Calculated properties

HSE06 predicts that TlIrS2 [R-3m] has a calculated band gap of 0.51 eV.

HSE06 predicts that NaBeAlP2 [P3m1] has a calculated band gap of 2.38 eV.

G0W0 with spin-orbit coupling predicts that La2O2Se [P-3m1] has a calculated band gap of 3.86 eV.

r2SCAN+U predicts that Co3(HPO4)(PO4)(OH)2 [P1] has a calculated band gap of 0.54 eV.

r2SCAN predicts that hauerite (MnS2) [Pa-3] has a calculated band gap of 1.08 eV. Measurements on it find a band gap of 2.0 eV (approximate value quoted from Zhou et al.).

r2SCAN0 predicts that CsAlSiO4 [Pna21] has a calculated band gap of 7.56 eV.

HSE06 gives Li3Mg4Al3O10 [C2/m] a calculated band gap of 7.55 eV.

r2SCAN predicts that Ho3Hg [Pmc21] (remark: 4f levels left out) has a calculated band gap of 0.00 eV.

HSE06 predicts that MgCd2PI3 [Pm] has a calculated band gap of 2.44 eV.

r2SCAN predicts that Ti3N4 [P2/c] has a calculated band gap of 0.12 eV. Experimentally, Ti3N4 (phase not stated) has an optical gap of 0.93 eV.

r2SCAN+U predicts that Li2TiVO4 [P2/m] has a calculated band gap of 0.00 eV.

r2SCAN predicts that Cs2AuInBr6 [Fm-3m] has a calculated band gap of 0.00 eV.

HSE06 gives PrAsO4 [I41/a] (remark: 4f levels left out) a calculated band gap of 6.42 eV.

HSE06 gives CsBaLaWO6 [R3] a calculated band gap of 4.00 eV.

DD-r2SCANH gives magnesite (MgCO3) a calculated band gap of 9.84 eV.

PBE gives Gd2YbMg2 [I4/mmm] a calculated band gap of 0.00 eV.